Calculated properties

Formula  Symmetry  Case  experiment  Functional  Remark  Result
hexagonal VS  P-6m2  (11-20)-oriented surface, film 10.9 angstroms in thickness  -  PBEsol+DMFT  -  largest lasting moment of a d shell in the paramagnet 1.900 μB; largest instantaneous moment of a d shell 2.510 μB
tetragonal Sc3VRu4  P4/mmm  substitutional Ta on the Sc site (14-fold site), site fraction 1/12  -  r²SCAN  -  density of states within about 0.4 eV of the Fermi level 0.472 states/eV per atom
Y2NiAl8  P4/mmm  neutral Ni-on-Al antisite (site 3 of 3), 33-atom cell  -  r2SCAN+rVV10  -  density of states within about 0.4 eV of the Fermi level 0.304 states/eV per atom
monoclinic Ti4VGe3  C2/c  substitutional W on the vanadium site, site fraction 1/4  -  r²SCAN  -  density of states within about 0.4 eV of the Fermi level 0.751 states/eV per atom
tetragonal TiTaRu4Al2  P4/mmm  -  -  DFT-LDA  -  density of states within about 0.4 eV of the Fermi level 0.626 states/eV per atom
B11 TiAg  -  (101)-oriented surface, film 13.5 angstroms in thickness  -  r²SCAN  doubtful  density of states within about 0.2 eV of the Fermi level 0.691 states/eV per atom
trigonal Hf3ZrS7Te  P3m1  substitutional As on the S site (site 4 of 7), site fraction 1/28  -  MS-B86bl  -  density of states within about 0.4 eV of the Fermi level 0.175 states/eV per atom
Sr2NbSbO7  Cm  -  -  PBEsol0  -  calculated band gap 4.59 eV
rhombohedral CaIn2SnO6  R3  neutral In monovacancy (site 1 of 2), 30 atoms per supercell, pure elements as reference  -  r²SCAN  doubtful: the cell, or its vacuum, may be too small for this result  formation energy 8.89 eV
β-Mn3Al9Si  -  -  a = 7.513, c = 7.745 Å  r²SCAN  -  lattice constant a 7.459 Å; lattice constant c 7.694 Å
AgZn4In  F-43m  -  -  r²SCAN  -  lattice constant a 7.321 Å
hexagonal NbV2  P6_3/mmc  (10-10)-oriented surface, film 8.7 angstroms in thickness  -  r²SCAN  -  work function 4.04 eV
antiperovskite Y3AlC  -  -  a = 4.89 Å (perovskite)  r²SCAN  -  lattice constant a 4.888 Å
triclinic Au3GeSb  P-1  (010)-oriented surface, film 6.2 angstroms in thickness  -  r²SCAN  -  density of states within about 0.2 eV of the Fermi level 0.380 states/eV per atom
Cd4HgSeTe4  P1  Ga substituting for Cd (site 4 of 4), 1 in 12  -  HSE  -  calculated widest gap near the Fermi level 0.757 eV; calculated gap between filled and empty levels 0.000 eV
monoclinic Sn2Ge6Se7Te  Pm  neutral Se monovacancy (site 4 of 7), 32 atoms per supercell  -  r2SCAN+rVV10  -  calculated widest gap near the Fermi level 0.297 eV; calculated gap between filled and empty levels 0.297 eV
CdZn3S3Se  Pma2  neutral Zn vacancy (next to 3 S and 1 Se), 32-atom cell  -  r²SCAN  -  mean outward shift of the defect site's first shell of neighbours -0.035 Å; largest shift of a host atom 0.204 Å
Mg2CdZn2Se5  I-4m2  -  -  r2SCAN+D4  -  electron effective mass 0.16 electron masses
tetragonal TiRh2Ge  I4/mmm  -  -  LDA (VWN)  -  density of states within about 0.4 eV of the Fermi level 0.548 states/eV per atom
Sc2PAs  P63/mmc  neutral P vacancy, 32-atom cell, from the pure elements  -  PET-OMAD-S (machine-learned potential)  -  formation energy 3.60 eV
tetragonal ZnO  I4/m  (110)-oriented surface, film 17.4 angstroms in thickness  ZnO (P63mc): ionisation energy 7.4 eV  HSE  -  ionization energy 6.74 eV
hexagonal MoAl5  P6_322  substitutional Au on the Mo site, site fraction 1/8  -  GGA-PBEsol  -  substitution energy 1.44 eV
orthorhombic CuAuIn  Imma  -  -  r²SCAN  -  density of states within about 0.4 eV of the Fermi level 0.302 states/eV per atom
orthorhombic La3Ag2NiGa2Sn  Amm2  -  -  SevenNet-l3i5 (machine-learned potential)  -  formation energy -0.51 eV per atom
trigonal BaSr2S3  P-3m1  neutral Ba monovacancy, 24 atoms per supercell  -  DD-r2SCANH  -  calculated gap between filled and empty levels 0.000 eV; largest spin moment on one atom 0.185 μB
HfGe2BiO8  -  (100) film, about 10 Å thick, with Se for the outermost O  -  r²SCAN  -  calculated band gap 0.00 eV
AgAl  P4/mmm  (110) surface, 10.1 Å film  -  r2SCAN+SOC  doubtful  density of states within about 0.2 eV of the Fermi level 0.361 states/eV per atom
tetragonal Ti9ZnIn2  P4/mmm  -  -  HISS  -  density of states within about 0.4 eV of the Fermi level 0.796 states/eV per atom
BaPd2Bi3  R-3m  neutral Bi interstitial, 24-atom cell  -  GGA-PBEsol  -  density of states within about 0.4 eV of the Fermi level 0.329 states/eV per atom
rhombohedral CoAuSn6  R-3  -  -  r²SCAN  without LO-TO splitting  highest zone-center phonon 248 cm⁻¹
θ-TaN  P-6m2  As substituting for N, 1 in 18  -  MACE-MPA-0 (machine-learned potential)  -  substitution energy 4.84 eV
trigonal HfSnS2Se2  P3m1  -  -  r2SCAN+D3(BJ)  -  lattice constant a 3.722 Å; lattice constant c 24.30 Å